DFT results

With DFT (PBEsol), we obtain for K2HgO2 (space group I4/mmm) a V/N of 21 A^3/atom. Experimentally, K2HgO2 (I4/mmm) has a volume of 21.47 Å³/atom (diffraction).

Calculations on 3R-tantalum disulfide with DFT-LDA yield a V/N of 18 A^3/atom. In the lab, TaS2 (Fmm2) shows a volume of 35.06 Å³/atom (diffraction).

Calculations on AlH3 (space group R-3c) with DFT (PBEsol) yield a V/N of 8 A^3/atom. In the lab, AlH3 (Pnnm) shows a volume of 9.52 Å³/atom (293 K, diffraction).

With rev-vdW-DF2, we obtain for ordered GeS0.125Se0.875 (space group Pm) ((001)-plane biaxial strain: -1.5%) a V/N of 23 A^3/atom.

With RPBE, we obtain for InAlNSb (space group Pmm2) a V/N of 22 A^3/atom.

With PET-OMAD-S (machine-learned potential), we obtain for InB3Sb4 (space group Pmm2) a V/N of 21 A^3/atom.

Calculations on Sr2CaMoO6 (space group Fm-3m) with SCAN yield a V/N of 14 A^3/atom. Experimentally, Sr2CaMoO6 (P21/c) has a volume of 13.79 Å³/atom (diffraction).

Calculations on AlNbO4 (space group I-4m2) with r2SCAN meta-GGA yield a V/N of 11 A^3/atom.

With EAM (force field), we obtain for NiAu (space group R-3m) (-2% biaxial strain in the (0001) plane) a V/N of 14 A^3/atom.

With DFT (PBEsol), we obtain for indium nitride (InN) ((0001)-plane biaxial strain: +1.2%) a V/N of 16 A^3/atom. In experiments on unstrained InN (P63mc), the volume is 15.39 Å³/atom (diffraction).

Calculations on tin carbide (SnC) (space group P6_3mc) (at 8 gigapascals) with DFT (PBEsol) yield a V/N of 15 A^3/atom.

With MACE-MPA-0 (machine-learned potential), we obtain for vysotskite (palladium sulfide) (at 6 gigapascals) a V/N of 17 A^3/atom. Measurements on PdS (P42/m) at ambient pressure find a volume of 17.08 Å³/atom (diffraction).

Calculations on ordered In0.25Ga0.75Sb (space group Pm) (-3% uniaxial deformation along [001]) with PET-MAD-S 1.6 (machine-learned potential) yield a V/N of 30 A^3/atom.

With MACE-MPA-0+D3(BJ) (machine-learned potential), we obtain for HfO2 (space group P42/nmc) a V/N of 11 A^3/atom. Experiment gives HfO2 (P21/c) a volume of 11.53 Å³/atom (diffraction).

Calculations on ordered Ge0.875Si0.125 (space group Pmm2) with Tersoff (force field) yield a V/N of 22 A^3/atom.

Calculations on Y3C2Br (space group P-3m1) (+1.5% biaxial strain in the (0001) plane) with PET-OMat-S (machine-learned potential) yield a V/N of 20 A^3/atom.